Gd5Si3 [P63/mcm] by r2SCAN → lattice constant a 8.615 Å, lattice constant c 6.364 Å; vs expt.: a = 8.51, c = 6.39 Å (Mn5Si3 type)
Ti2Ag [I4/mmm] by BLYP → formation energy -0.07 eV per atom; vs expt.: formation enthalpy -6.901 kJ/mol (powder, direct synthesis calorimetry)
Ag [Fm-3m] by HSE06 → Debye temperature 207 K; vs expt.: Debye temperature 220 K (approximate value)
rutile CoF2 by BEEF-vdW → calculated band gap 0.90 eV
CeRhAs [Pnma] by LDA → lattice constant a 7.295 Å, lattice constant b 4.310 Å, lattice constant c 7.195 Å; vs expt.: a = 7.535, b = 4.308, c = 7.365 Å (on the paper's own axes)
PbCl2-type BaI2 by r2SCAN → formation energy -2.09 eV per atom; vs expt.: formation enthalpy -144.7 kcal/mol, or -2.092 eV/atom (298.15 K)
alpha-Ge by PBEsol → lattice constant a 5.674 Å; vs expt.: a = 5.658 Å (diamond, table headed low temperature)
rhombohedral CsGeCl3 [R3m] by vdW-DF3-opt2 → lattice constant a 7.535 Å, lattice constant c 9.310 Å
monoclinic CrCl3 by HSE06+D3 (remark: D3 may have made this false) → magnetic moment 0.75 μB per atom; vs expt.: CrCl3 (rhombohedral low-temperature phase, R-3): saturation moment per atom 0.75 μB (in a saturating field, 2 K, magnetization)
monoclinic CsH2PO4 [P21/m] by vdW-DF3-opt2 → formation energy -1.93 eV per atom; vs expt.: formation enthalpy -374 kcal/mol (298 K)
rock salt UO, r2SCAN+U relaxed structure by HSE06 → calculated band gap 0.00 eV
Pd3Pb [Pm-3m] by r2SCAN+rVV10 → cohesive energy 4.44 eV per atom
Ruddlesden-Popper Sr2TiO4 by SCAN → calculated least direct gap 2.61 eV
ZrNiSn half-Heusler by r2SCAN+rVV10, corrected for spin-orbit coupling → formation energy -0.77 eV per atom
Rh2VSn [I4/mmm] by vdW-DF2 → lattice constant a 4.207 Å, lattice constant c 7.539 Å; vs expt.: a = 4.062, c = 7.291 Å (diffraction)
AuBe5-type ZrNi5 [F-43m] by rev-vdW-DF2 → lattice constant a 6.661 Å; vs expt.: a = 6.702 Å (C15b)